Simulation summary

evGW0@r2SCAN gives Ge3 P4 (P-43m, cubic) a calculated smallest direct gap of 0.893 eV.
LDA predicts that Sn3Te4 (R-3m) (remark: without LO-TO splitting) has a highest zone-center phonon of 164 cm-1.
BEEF-vdW gives ordered MgS0.2Se0.8 (I4/mmm, tetragonal) (+0.75% biaxial strain in the (001) plane) a volume of 20.7 Å³/atom.
r²SCAN predicts that Gd1 In1 Ni4 (F-43m, cubic) has a magnetic moment of 1.13 μB/atom. When it is measured, the saturation moment per atom is 1.15 μB (powder, 2 K, SQUID magnetometry).
HSE predicts that Ba2PtSi (R3m) has a density of states within about 0.2 eV of the Fermi level of 0.480 states/eV per atom and a mean Fermi velocity of 3.678 10⁵ m/s.
HSE06+D3(BJ) gives La4TeSe3S2 (Pm) (remark: doubtful) a hole mass (harmonic mean over directions) of 1.189 m_e.
r²SCAN gives Cs1 Mg4 P3 (P4/mmm, tetragonal) (on the lattice of CsMg4As3) a calculated band gap of 1.81 eV.
vdW-DF2 gives Cl4 K2 Te1 (I4/mmm, tetragonal) (remark: without LO-TO splitting) a highest zone-center phonon of 233 cm-1.
GGA-PBEsol gives Cu1 Pt1 Sc1 Sn1 (F-43m, cubic) a Poisson's ratio (Hill average) of 0.408.
r²SCAN gives Al3 Mn1 Os2 (Cmmm, orthorhombic) a volume of 13.6 Å³/atom.
MS0 predicts that P2 Ru3 (P-3m1, trigonal) has a formation energy of -0.39 eV/atom.
r2SCAN+rVV10 predicts that Mo1 O6 Pb3 (R-3, rhombohedral) has a hole mass (harmonic mean over directions) of 0.519 m_e.
HSE predicts that B1 Ni1 Rh2 Sc1 (P4/mmm, tetragonal) (+3% biaxial strain in the (110) plane) has a density of states within about 0.2 eV of the Fermi level of 0.043 states/eV per atom, an energy relative to the unstrained cell of 25.12 meV/atom and a mean in-plane stress, positive in tension of 10.05 GPa.
PET-OMat-S (machine-learned potential) gives Ca1 Ge2 O5 (P-1, triclinic) a volume of 11.8 Å³/atom. Experiment gives it a volume of 11.35 Å³/atom (diffraction).
r2SCAN+rVV10 predicts that WRuCoNi (Pmmm) has a density of states within about 0.2 eV of the Fermi level of 0.603 states/eV per atom, a mean Fermi velocity of 3.606 10⁵ m/s, a spin polarisation near the Fermi level of 21.23 % and a largest spin moment on one atom of 1.192 μB.
MACE-MPA-0 (machine-learned potential) gives Cu1 Mn2 Mo1 O6 (R3, rhombohedral) a volume of 12.3 Å³/atom.
r²SCAN predicts that La2Al3Si (Pmm2) has an electron-phonon coupling constant λ of 0.337 and an electrons' mean free path at 300 K of 6.692 nm.
GFN1-xTB (tight binding) predicts that ordered Sn0.5Ge0.125Si0.375 (Cm, monoclinic) has a bulk modulus of 65 GPa.
GW (G₀W₀@r2SCAN) gives C5 Si3 Ti2 (P3m1, trigonal) a calculated band gap of 1.34 eV.
r²SCAN gives Cs1 F6 Ge1 Li1 (P312, trigonal) a lowest optical phonon at the zone centre (negative if imaginary) of 50.40 cm⁻¹.
HSE predicts that Cd2 Cs1 Ga1 Se4 (I-42m, tetragonal) has a volume of 30.2 Å³/atom.
PET-OMat-S (machine-learned potential) gives hexagonal palladium monotelluride (+1% biaxial strain in the (0001) plane, other dimensions held) a lowest optical phonon at the zone centre (negative if imaginary) of 60.75 cm⁻¹.
HSE predicts that Al5As4Sb (I-4m2) (-1% uniaxial strain along [001]) has a calculated smallest direct gap of 1.830 eV.
PBEsol on HSE06 bands+SOC predicts that chalcopyrite zinc silicon nitride (+1% biaxial strain in the (001) plane) (remark: doubtful: the result may have an error that comes from the set-up or the analysis) has a hole mobility at 300 K (mean over directions) of 40.84 cm²/(V s), a hole mobility at 300 K (in the strained plane, on average) of 42.54 cm²/(V s) and a hole mobility at 300 K (normal to the strained plane) of 37.43 cm²/(V s).